Simulation summary

In the lab, GaAs (F-43m) shows a Poisson's ratio of 0.24, a Knoop hardness of 750 kgf/mm² (50 g load), a longitudinal speed of sound of 5.2 km/s (293 K), a transverse speed of sound of 3.35 km/s (300 K) and a Debye temperature of 348 K (zinc blende, from elastic constants).
Q: What does rSCAN give for cubic GaAs?
A: The νH is 0.252, the Vickers hardness predicted by an empirical model is 6.655 GPa, the longitudinal sound speed in the polycrystalline material is 5.018 km/s, the transverse sound velocity vt of the polycrystalline aggregate is 2.888 km/s and the Debye temperature derived from elastic moduli is 337.1 K.

Task: estimate the PBE+D3(BJ) result for a two-dimensional structure of Bi₂Te₃ (+2% equibiaxial in-plane strain).
Answer: valence band maximum below the vacuum level 5.52 eV

Q: What does PET-OMAD-S (machine-learned potential) give for ordered In₀.₅Ga₀.₅Sb in P3m1 (remark: without LO-TO splitting)?
A: The top zone-centre optical mode is 202 cm^-1.

Q: What does DFT-PBEsol give for AuCuO in Cmme?
A: The lowest zone-center optical phonon frequency (negative if imaginary) is 48.24 cm^-1.

Q: What does DFT-r2SCAN give for Nb₂S₅ in Pbam?
A: The mean atomic volume is 27.0 A^3/atom.

Task: estimate the AM05 result for HfTa₂TiO₈ in Pm (at a pressure of 8 GPa).
Answer: density of states N(E) averaged over approximately EF ± 0.4 eV 0.446 states/eV per atom, electron spin polarization in an energy window around EF 21.97 % and largest local spin magnetic moment μ_spin 0.341 μB

Experimentally, NiSe (P63/mmc) has a volume of 15.51 Å³/atom (diffraction).
Task: estimate the rev-vdW-DF2 result for NiAs-type NiSe.
Answer: mean atomic volume 15.3 A^3/atom

Task: estimate the DFT (LDA) result for Cd₂SnGeO₆ in R3.
Answer: mean atomic volume 11.7 A^3/atom

Q: What does DFT-PBE give for GeSnO₃ in Amm2?
A: The volumetric mass density is 5.720 g/cm3, the mean nearest-neighbor separation is 1.985 angstrom, the lattice parameter a is 4.015 angstrom, the lattice parameter b is 5.830 angstrom, the c-axis length is 5.936 angstrom and the mean distance d_avg of the 5 nearest atoms from the Ge site is 2.346 angstrom.

Task: estimate the DFT (LDA) result for In₃V₃N₈ in Pm (biaxially strained by +3.6% in the (001) plane) (remark: doubtful).
Answer: harmonic mean of the directional hole effective masses 1.475 m0

Q: What does HSE06@PBE give for HfZrSn₂S₈ in P3m1 (biaxially strained by +0.8% in the (0001) plane)?
A: The calculated direct band gap is 2.587 eV.

Q: What does DFT-PBEsol give for ordered Cd₀.₅Zn₀.₅Se in Cm (biaxially strained by -2.4% in the (001) plane)?
A: The lattice parameter a is 14.93 angstrom, the lattice parameter b is 4.029 angstrom, the c-axis length is 7.291 angstrom, the volumetric mass density is 5.660 g/cm3, the mean nearest-neighbor separation is 2.478 angstrom and the shortest Se nearest-neighbour distance is 2.429 angstrom.

Q: What does HSE03 give for a two-dimensional structure of WSe₂?
A: The valence band maximum below the vacuum level is 5.41 eV.

Task: estimate the PET-MAD-S 1.6 (machine-learned potential) result for CsCdClI2 in Pmmm.
Answer: mean atomic volume 37.3 A^3/atom

Q: What does revTPSS give for MoRu11 in R32 (+1% uniaxial strain along [1-100])?
A: The density of states N(E) averaged over approximately EF ± 0.4 eV is 0.899 states/eV per atom.

Q: What does HSE06@PBE give for hexagonal La₂O₂S (biaxially strained by +1.2% in the (112̄0) plane)?
A: The calculated E_gap is 4.19 eV.